Computed values

We ran PBEsol on Y4Sc3InN8 in P2/m and found that its calculated energy band gap is 0.33 eV.
When Fe2CoPd2Ni in Amm2 (+3% uniaxial strain along [010]) is calculated with r2SCAN, the calculated energy band gap is 0.00 eV.
When Ni₃Sn in Pmmn is calculated with BLYP, the calculated energy band gap is 0.00 eV. In experiments on Ni3Sn (P63/mmc), the band gap is 0 eV (a metal, no gap).
When Ru₃IrO₈ in Cmmm is calculated with LAK, the calculated energy band gap is 0.00 eV.
We ran LDA on Ga3PAsSb in P3m1 (+1.5% biaxial strain in the (0001) plane) and found that its calculated energy band gap is 0.00 eV.
We ran PBEsol on a 2D slab of Ga₆TeSe₃S₂ and found that its calculated energy band gap is 2.00 eV.
We ran PBE+D3(BJ) on ZrCl₄ (zirconium tetrachloride) in C2/c (on the lattice of TiCl4) and found that its calculated energy band gap is 3.33 eV.
When a sheet of W2MoS6 is calculated with HSE06, the calculated energy band gap is 2.42 eV.
We ran HSE06@PBE on Cs₂PdBr₄ (cesium tetrabromopalladate(II)) in P4/mmm and found that its calculated energy band gap is 2.87 eV.
We ran PBEsol on WMo₃ in P2/m (+3% biaxial strain in the (001) plane, other dimensions held) and found that its calculated energy band gap is 0.00 eV.
When BaSrZrGeO6 in F-43m is calculated with SCAN, the calculated energy band gap is 4.68 eV.
When VW3CN3 in Cm (on the lattice of TaW3CN3) is calculated with PBE, the calculated energy band gap is 0.00 eV.
We ran HSE06@PBE on Al₂S₃ (aluminum sulfide) in R3̄c (-3% biaxial strain in the (0001) plane) and found that its calculated energy band gap is 3.14 eV. Experimentally, unstrained Al2S3 (wurtzite) has a band gap of 4.1 eV (298 K).
We ran r²SCAN+rVV10 on Sc4InN5 in R-3m (+2.4% biaxial strain in the (0001) plane, other dimensions held) and found that its calculated energy band gap is 0.90 eV.
We ran PBE0@PBE on zinc blende magnesium oxide and found that its calculated energy band gap is 6.12 eV. Measurements on MgO (cubic, Fm-3m) find a band gap of 7.5 eV.
When BP (boron phosphide) in P6₃/mmc is calculated with rSCAN (remark: doubtful: so small a gap may close between the k-points), the calculated energy band gap is 0.03 eV. Measurements on BP (zinc blende, F-43m) find a band gap of 2.0 eV.
We ran r²SCAN+rVV10 on ZnO in P63/mmc and found that its calculated energy band gap is 1.01 eV. Measurements on ZnO (phase not stated) find a band gap of 3.44 eV (direct, extrapolated to 0 K).
When Co₂NiSn₂S₂ in C2/m (+2% uniaxial strain along [001]) is calculated with PBE, the calculated energy band gap is 0.00 eV.
When BeCl₂ (beryllium chloride) in P3̄m1 is calculated with HSE06@PBE, the calculated energy band gap is 7.18 eV.
We ran LDA on Fe3Co2Pd2 in R3m (-1.2% uniaxial strain along [0001]) and found that its calculated energy band gap is 0.00 eV.
We ran GFN1-xTB (tight binding) on W₄Se₇Te in P3m1 (+3% biaxial strain in the (0001) plane) and found that its calculated energy band gap is 0.86 eV.
We ran r2SCAN on Ta2CrAg2 in Fmmm (at 7.5 GPa) and found that its calculated energy band gap is 0.00 eV.
When anatase hafnium oxide in I4₁/amd is calculated with PBEsol, the calculated energy band gap is 4.39 eV. In the lab, HfO2 (phase not stated) shows a band gap of 6.0 eV.
When GaAs in P63/mmc is calculated with AM05, the calculated energy band gap is 0.00 eV. As measured, GaAs (phase not stated) has a band gap of 1.43 eV (near room temperature).